Computed values

ZnCdMg2O4 (#123) / DFT (PBEsol) / bulk elastic modulus 159 GPa
LuOF (R-3m), (0001) surface, 6.2 Å film / LAK (remark: doubtful: it includes the strain energy of another functional's geometry) / surface energy γ 1.1 J m⁻²
GaLiS2, (11-20) surface slab, ~8 Å thick, indexed on the ordered crystal's axes / DFT (PBEsol) / lattice parameter along the a axis 6.429 angstrom / length of lattice vector b 6.566 angstrom / average nearest-neighbor distance ⟨dNN⟩ 2.230 angstrom / height difference Δz between the highest and lowest atoms 6.540 angstrom
HfNBr (#59), nanosheet, 3L / HSE06@PBE / theoretical band gap 3.3 eV
beta-GaN, Eu(Ga) defect, site fraction 1/16 / DFT (PBE) (remark: doubtful) / total spin magnetic moment of the cell 6 μB
In2CS (P3m1), (11-20) surface, 3.8 Å film / DFT (PBEsol) / electron affinity (EA) 4.1 eV
omega-Ti, (0001) facet, d_slab = 13.0 Å / DFT (PBEsol) / work function φ 3.8 eV [lab value: Ti (P63/mmc): work function = 4.45 eV ((0001) face)]
Re2C (#194), Ag(Re) defect, 6.25% Ag substitution / r2SCAN meta-GGA / N(E) within ~0.4 eV of EF 0.343 states/eV per atom
Hf2ZrS3Se3 (Cm), sheet, 1 layer / vdW-DF-C09 / theoretical lowest direct band-gap energy E_dir 0.742 eV
PtTiSi (#62), (001) facet, d_slab = 11.0 Å / r2SCAN+SOC (remark: doubtful: it includes the strain energy of another functional's geometry) / surface energy γ 2.4 J m⁻²
NiTaSi (#216), (110) facet, d_slab = 9.9 Å / DFT (PBE) / theoretical band gap 0.0 eV
AlYN2 (#156) / PBE0@PBE / theoretical lowest direct band-gap energy E_dir 4.351 eV